Computed values

r2SCAN+rVV10 predicts that As2 Li1 Mg2 Na1 in P4/nmm has a pressure derivative of the average refractive index (dn/dP) of -6.00 10⁻³ per GPa, a maximum stress-optic coefficient of 16.33 per TPa, a maximum acousto-optic figure of merit M_2 for longitudinal waves of 9.49 10⁻¹⁵ s³/kg and a largest Brillouin scattering figure of merit n⁷p²/ρv of 21.6 10⁻⁹ m² s/kg.
r²SCAN gives Na2 Nb1 O6 Ta1 in R-3 an E_form of -2.8 eV per atom.
rev-vdW-DF2 gives Br8 Cd1 Tl2 in P-3 an E_form of -0.5 eV per atom.
G₀W₀@r2SCAN predicts that SnAsBr in P3m1 (start: r²SCAN) has a lowest direct r2SCAN+G0W0 bandgap of 2.17 eV and a G₀W₀/r²SCAN gap difference E_g(direct) − E_g(fundamental) of 0.00 eV.
rev-vdW-DF2 gives B1 K1 N2 Na2 in I4/mmm an atomic volume of 15 Å³ per atom.
r²SCAN gives W2O3(BO3)2 in Pc an E_form of -2.4 eV per atom.
r²SCAN gives Cu1 Na1 O2 in C2/m a calculated E_gap of 0.9 eV.
r²SCAN predicts that La2ZnO4 in Cmce has an atomic volume of 14 Å³ per atom.
r²SCAN predicts that Hf1 O4 Zr1 in P2_12_12 has an optical dielectric constant of 4.54, a frequency of the softest optical mode at the Brillouin-zone center of 112 cm-1, a max. Gamma-point phonon frequency (incl. LO/TO splitting) of 778 cm-1 and a mean polar phonon frequency of 236 cm-1.
r²SCAN gives Al2 B2 Na2 O7 in R3 an atomic volume of 12 Å³ per atom. Measurements on Al2 B2 Na2 O7 (P-31c) find a volume of 11.78 Å³/atom (diffraction).
r2SCAN, from the optical spectrum predicts that Co1 Ir1 P1 in F-43m has a free-carrier plasma energy of 6.73 eV.
r2SCAN+rVV10 predicts that Tl2SeCl6 in Fm-3m has a pressure derivative of the average refractive index (dn/dP) of 53.45 10⁻³ per GPa, a maximum stress-optic coefficient of 33.23 per TPa, a maximum acousto-optic figure of merit M_2 for longitudinal waves of 112.4 10⁻¹⁵ s³/kg and a largest Brillouin scattering figure of merit n⁷p²/ρv of 1021.3 10⁻⁹ m² s/kg.
r²SCAN gives LiAlH4 in I-4 a highest zone-centre vibrational wavenumber excluding the longitudinal-optical (LO) shift of 1897 cm-1, a dominant Raman peak position (120–400 cm⁻¹ window) of 382 cm-1, a scattering efficiency S of the strongest band at Raman shifts from 120 to 400 cm⁻¹ of 22.3 10⁻⁹ per cm and steradian, a total Raman efficiency S_tot in the 120–400 cm⁻¹ window without LO lines of 36.5 10⁻⁹ per cm and steradian and an integrated intensity of the strongest Raman peak between 120 and 400 cm⁻¹ relative to the whole spectrum of 4 %. When LiAlH4 (P21/c) is measured, the highest zone-centre phonon is 1837 cm⁻¹ (Raman).
r²SCAN gives Cr2 Ni1 S2 Se2 in C2/m a maximum local magnetic moment of 2.65 Bohr magnetons, a magnetization of 0.00 T and an energy of the lowest non-ferromagnetic order relative to the ferromagnetic state of -51 meV per magnetic atom.
r2SCAN+rVV10 gives Br4 Ca1 Cs2 in I4/mmm an E_form of -2.2 eV per atom.
a fit to the RPA's screening (on r2SCAN's bands) predicts that Cd1 Ga1 In1 Te4 in I-4 has an inverse range of the dielectric screening of 1.14 Å⁻¹.
r²SCAN gives Al1 O8 Rb1 W2 in P-3m1 a calculated E_gap of 5.2 eV.
r2SCAN+D4 gives P1 S4 Sc1 in P-1 a low-frequency dielectric constant of 9.
r2SCAN's bands with HSE06's correction to the gap (with spin-orbit coupling) gives Nd1 O1 P1 Zn1 in R-3m (temperature: 600, doping: 20) (remark: 4f levels left out) a calculated CBM − VBM energy difference with spin-orbit interaction (negative for overlap) of 1.84 eV.
r2SCAN+rVV10 gives I2 Mn1 in I-42d an E_form of -0.8 eV per atom. In the lab, I2 Mn1 (P-3m1) shows a formation enthalpy of -0.857 eV/atom (298 K).
HSE06 gives CuBO2 in R-3m an optical dielectric constant of 6.53, a frequency of the softest optical mode at the Brillouin-zone center of -319 cm-1 and a max. Gamma-point phonon frequency (incl. LO/TO splitting) of 1129 cm-1.
r2SCAN+rVV10 gives Br1 F4 K1 in I4/mcm a calculated E_g^dir of 3.80 eV.
Boltzmann equation in r2SCAN+rVV10 predicts that As4 Ca3 U1 in I4/mmm has an average κ_L at 300 K (BTE, r2SCAN) of 9.78 W/mK.
rev-vdW-DF2 gives C1 N1 Nb1 O3 in Pc an atomic volume of 15 Å³ per atom.
r2SCAN+rVV10, from the optical spectrum gives Ag3 B1 H4 Rb2 in P3 a free-carrier plasma energy of 4.52 eV.
r2SCAN+rVV10 gives Br1 Cl3 Sn2 in P2_1/m a density of 4.36 g cm⁻³ and an atomisation energy per atom of 3.18 eV per atom.
GGA-PBEsol gives H1 Mg1 Pt1 in P4/mmm an E_form of -0.5 eV per atom.
r2SCAN+rVV10 gives Ba3Pb6As4S15 in R3m an atomic volume of 27 Å³ per atom.
r²SCAN gives Ag1 Lu1 Te2 in I4_1/amd an optical dielectric constant of 10.74.
r²SCAN gives B2 Ir2 Lu1 in I4/mmm a magnetic moment per atom of 0.0 μB/atom.
r²SCAN gives H2 O4 Si1 Sr1 in Fdd2 an electronic contribution to the dielectric constant from r2SCAN of 2.70.
r²SCAN predicts that CaScCo4Si4 in P4/mmm has an E_form of -0.6 eV per atom.